Calculated properties

## Mg6 O12 Se1 Te1 in No. 148
SevenNet-l3i5 (machine-learned potential) results
volume: 11.1 Å³/atom

## InGa5Al2N8 in Cm
PET-MAD-S 1.6 (machine-learned potential) results
volume: 11.6 Å³/atom

## ordered Mg0.4Hg0.6S0.8Se0.2 in No. 160
DFT (PBE) results
mean electron mass: 0.06 m_e

## BaSr2Nb3O9 in P-3m1
DFT-LDA results
remark: doubtful: it includes the strain energy of another functional's geometry
energy of formation: -3.23 eV/atom

## As2 Ba2 O2 Zn3 in No. 139, -1.5% biaxial strain in the (100) plane
PET-MAD-S 1.6 (machine-learned potential) results
energy relative to the unstrained cell: 3.336 meV/atom
mean in-plane stress, positive in tension: -1.889 GPa

## WNbMo2 in C2/m
revTPSS results
density of states within about 0.2 eV of the Fermi level: 0.439 states/eV per atom
mean Fermi velocity: 7.522 10⁵ m/s

## open-framework Si (Si24)
Tersoff (force field) results
shear modulus (Hill average): 36.32 GPa
Young's modulus (Hill average): 95.13 GPa
Poisson's ratio (Hill average): 0.310
Vickers hardness (empirical estimate): 5.484 GPa
longitudinal speed of sound in a polycrystal: 7.880 km/s
transverse speed of sound in a polycrystal: 4.137 km/s
experiment: Si (Fd-3m): shear modulus 64 GPa (300 K), Young's modulus 160 GPa (roughly), longitudinal speed of sound 9.04 km/s, transverse speed of sound 5.35 km/s (298 K, isotropic average from elastic moduli); Si (cubic, Fd-3m): Knoop hardness 1150 kgf/mm² (298 K); Si (diamond, Fd-3m): Poisson's ratio 0.22 (single crystal)

## CuPt-ordered GaP0.5As0.5
B3LYP results
remark: doubtful: it includes the strain energy of another functional's geometry
energy relative to the P-4m2 order: 1.487 meV/atom